{"compound": "GaCsSe3", "space_group": "Cc", "method": "PET-OMAD-S (machine-learned potential)", "volume [Å^3/atom]": 32.4, "experiment": "GaCsSe3 (P21/c): volume 32.34 Å³/atom (diffraction)"}
{"compound": "Ru3CoNb2", "space_group": "Cmmm", "method": "DFT (r2SCAN)", "volume [Å^3/atom]": 14.4}
{"compound": "RhCuCo4Ti2", "space_group": "P4/mmm", "system": "at 10 GPa", "method": "DFT (r2SCAN)", "remark": "doubtful", "volume [Å^3/atom]": 11.6}
{"compound": "Zr3Se2Te4", "space_group": "P-3m1", "system": "-2.25% biaxial strain in the (0001) plane", "method": "HSE06+D3(BJ)", "volume [Å^3/atom]": 25.5}